At the DFT-r2SCAN level, Ag4In3La2Zn (Amm2) (strained +6.75% in shear between [100] and [010]) shows a N(E) within ~0.2 eV of EF of 0.613 states/eV per atom, an E_strain of 10.17 meV/atom and a shearing stress of 1.873 GPa.

According to DFT-r2SCAN, As2Ir2Sr (I4/mmm) has a N(E) within ~0.2 eV of EF of 0.402 states/eV per atom, a VRH shear modulus G of 25.55 GPa, a Hill-averaged Young's modulus of 70.64 GPa, an elastic stiffness c11 of 208.4 GPa, an elastic stiffness c12 of 94.44 GPa and an elastic stiffness c13 of 61.12 GPa.

At the DFT (LDA) level, Al2GaZr (I4/mmm) (keeping the ZrAl2Si lattice) shows a computed bandgap energy of 0.0 eV.

According to PET-OMat-S+D3(BJ) (machine-learned potential), Ti3TaNb2W3Al3 (Imm2) (-1% biaxial strain in the (001) plane) (remark: without LO-TO splitting) has an ω_max(Γ) of 348 cm^-1.

At the DFT-HSE06 level, MoO12W3 (Pm) shows an atomic volume of 14 Å³ per atom.

At the GFN1-xTB (tight binding) level, SSeW (C2/m) shows a lowest Γ-point phonon frequency excluding acoustic modes (imaginary reported as negative) of -206.1 cm^-1.

At the DFT (LDA) level, F2H8NP (F-43m) shows a hole conductivity effective mass (directional harmonic mean) of 2.147 m0.

According to DFT-PBEsol, CdHg4La (P4/mmm) has a N(E) within ~0.2 eV of EF of 0.572 states/eV per atom, a VRH shear modulus G of 7.99 GPa, a Hill-averaged Young's modulus of 22.90 GPa, an elastic stiffness c11 of 55.52 GPa, an elastic stiffness c12 of 53.58 GPa and an elastic stiffness c13 of 56.02 GPa.

At the HISS level, Ni3CuSn2 (P6/mmm) shows a computed bandgap energy of 0.0 eV.

At the DFT (LDA) level, Mg3Hf4Zr2N3 (P-1) (remark: doubtful: it includes the strain energy of another functional's geometry) shows an enthalpy of formation of -1.2 eV atom⁻¹.

At the DFT-PBEsol level, Mg4S2SeTe (Cm) shows an average electron effective mass of 0.23 m0.

According to DFT (LDA), m-LaNbO4 (-2.4% equibiaxial strain in (001)) has a computed minimum vertical band gap of 3.773 eV. In the lab, unstrained LaNbO4 (monoclinic fergusonite, C2/c) shows a band gap of 4.35 eV (powder, UV-vis diffuse reflectance).

At the DFT-PBEsol level, CuNbRh2 (P4/mmm) (keeping the ZrRh2Cu lattice) shows a N(E) within ~0.2 eV of EF of 0.282 states/eV per atom, an average electron speed at the Fermi level of 4.582 10⁵ m/s, a directionally averaged bare plasma frequency of 3.660 eV, an in-plane Drude plasma frequency of 3.760 eV, a ħω_p,c of 3.453 eV and a product of resistivity and electron mean free path, averaged over directions of 22.04 10⁻¹⁶ Ω m².

According to DFT-HSE06, Al2Li2SSe3 (C2) has a mean bond length between the Li site and its 4 nearest neighbours of 2.529 Å.

At the DFT-r2SCAN level, GeSi3Ta4 (C2/m) shows a D_calc of 11.40 g cm⁻³, a ⟨dNN⟩ of 2.578 Å, a unit-cell parameter a of 11.56 Å, a b-axis length of 7.605 Å, a cell parameter along the c axis of 2.964 Å and a β angle of the conventional unit cell of 100.1 °.

At the DFT-r2SCAN level, Li2SnGeSe2S2 (Fmm2) shows an average electron effective mass of 0.68 m0.

According to DFT-r2SCAN, CdP2Si chalcopyrite (remark: without LO-TO splitting) has an ω_max(Γ) of 479 cm^-1.

According to DFT-PBEsol, Si3Ti2 (Fdd2) has an enthalpy of formation of -0.6 eV atom⁻¹.

At the DFT-r2SCAN level, B19 IrW (+1.5% equibiaxial strain in (100)) shows a unit-cell parameter a of 4.414 Å, a b-axis length of 2.808 Å, a cell parameter along the c axis of 4.899 Å, a D_calc of 20.57 g cm⁻³, a ⟨dNN⟩ of 2.717 Å and a minimum first-shell distance around Ir of 2.717 Å. Measurements on IrW (Pmma) find a = 4.452, b = 2.76, c = 4.811 Å (diffraction, on the paper's own axes).

At the PET-OMat-S (machine-learned potential) level, Al3Rh2Ti (P4/mmm) (remark: without LO-TO splitting) shows an ω_max(Γ) of 367 cm^-1.

According to AM05, Br2Cl4Rb2Zr (I4/mmm) (remark: doubtful) has a hole conductivity effective mass (directional harmonic mean) of 1.421 m0.

At the DFT-r2SCAN level, Ge2MgO5 (Cmcm) shows an atomic volume of 11 Å³ per atom.

At the DFT-HSE06 level, Pd2Ti (I4/mmm) ([100] axis strained by +3%, remaining dimensions unchanged) shows a computed bandgap energy of 0.0 eV.

At the DFT-r2SCAN level, alpha-cristobalite GeO2 (P41212) shows a static εr of 5. In the lab, GeO2 (P42/mnm) shows a static permittivity of 14.5 (single crystal, in the basal plane, infrared reflectance).